Within r2SCAN, Sn2PbSSeTe (space group I4mm) is found to have a computed electronic band gap of 0.21 eV.
Mo2TaSi3 (space group Amm2) was studied in rev-vdW-DF2, where its computed electronic band gap equals 0.00 eV.
Sc2OSeF2 (space group R-3m) was studied in HSE06, where its computed electronic band gap equals 2.61 eV.
Within PBEsol+D3(BJ), SnSe2O6 (space group P21/c) is found to have a computed electronic band gap of 3.35 eV.
Be2SnGeBi2As2 (space group C2) was studied in SG4, where its computed electronic band gap equals 0.00 eV.
Al5GaTe6 (space group Cm) was studied in HSE06+D3(BJ), where its computed electronic band gap equals 2.05 eV.
NaBrF2 (space group P63/mmc) (at a pressure of 4 GPa) was studied in GW (G₀W₀@r2SCAN), where its computed electronic band gap equals 5.17 eV.
Co5Pd (space group P-3m1) was studied in r2SCAN, where its computed electronic band gap equals 0.00 eV.
Within HSE06, SrTa2S6 (space group P-31m) is found to have a computed electronic band gap of 2.14 eV.
Within PBEsol+DMFT, Y3NiLi2Al3 (space group P-62m) is found to have a computed electronic band gap of 0.00 eV.
B2 VRu (space group Pm-3m) was studied in LDA (VWN), where its computed electronic band gap equals 0.00 eV. When it is measured, the band gap is 0 eV (CsCl type, a metal, no gap).
Within PBEsol, Mg2CdZn3O6 (space group P3m1) (+1.6% (10-10) biaxial strain) is found to have a computed electronic band gap of 1.14 eV.
MgCdPt2In2 (space group P-4m2) (+1% biaxial strain in the (001) plane) was studied in HSEsol, where its computed electronic band gap equals 0.00 eV.
Within HSE06, CdHg2ZnTe4 (space group P-4m2) is found to have a computed electronic band gap of 0.75 eV.
Within HSE06, ZrLiSi (space group P-6m2) is found to have a computed electronic band gap of 0.00 eV.
ZnO (space group R3m) was studied in DSH, where its computed electronic band gap equals 3.60 eV. In the lab, ZnO (hexagonal) shows a band gap of 3.2 eV (300 K, direct).
B2PN (space group I-42d) was studied in HSE06, where its computed electronic band gap equals 3.35 eV.
Within HSE06, MnZnTe2 (space group P-4m2) is found to have a computed electronic band gap of 2.24 eV. As measured, MnZnTe2 (alloy, F-43m) has an optical gap of 2.0 eV (UV-vis-NIR absorption edge).
Within HSE06, Rb5CuSbAs (space group R3m) (lattice fixed to that of Cs5CuSbAs) is found to have a computed electronic band gap of 0.78 eV.
Within HSE06, CdZnTe2 (space group R3m) (+4.5% shear strain between [1-100] and [0001]) is found to have a computed electronic band gap of 1.60 eV.
Within r2SCAN, PtNi2Co3 (space group P4/mmm) (lattice fixed to that of PtNi2Al3) is found to have a computed electronic band gap of 0.00 eV.
Within evGW0@r2SCAN, Na2Tl3Br5 (space group C2/m) is found to have a computed electronic band gap of 4.31 eV.
Sc2ZrGaC (space group P4/mmm) (on the lattice of Sc2TiGaC) was studied in HSE06, where its computed electronic band gap equals 0.00 eV.
AuSb (space group Cmcm) was studied in SOGGA (remark: doubtful: it relaxed to a cell whose proportions differ from the given one's by over 8%), where its computed electronic band gap equals 0.00 eV.
Within HSE06, CuBi2VO6 (space group C2/m) (lattice fixed to that of CuBi2MnO6) (remark: doubtful: a control may not isolate what it is meant to, or may not be quite as described) is found to have a computed electronic band gap of 2.23 eV.
NiMgGa (space group Amm2) was studied in HSE12s, where its computed electronic band gap equals 0.00 eV.
Within LAK, Tl2H2I3Br (space group Fmm2) is found to have a computed electronic band gap of 2.71 eV.
ordered AlSb0.625As0.375 (space group R3) was studied in r2SCAN, where its computed electronic band gap equals 0.28 eV.
Pt2AsP3 (space group P21) was studied in PBEsol, where its computed electronic band gap equals 0.80 eV.
Mg3AsBr3 (space group Pm) was studied in r2SCAN, where its computed electronic band gap equals 2.13 eV.
PtAu (space group R-3m) (on the lattice of PtPd) was studied in HSE03, where its computed electronic band gap equals 0.00 eV. Experimentally, unstrained Au0.5Pt0.5 (alloy) has a band gap of 0 eV (metallic, no gap).
Within HSE06+D3, AsSeCl (space group P3m1) (+1.5% (0001) biaxial strain) is found to have a computed electronic band gap of 1.68 eV.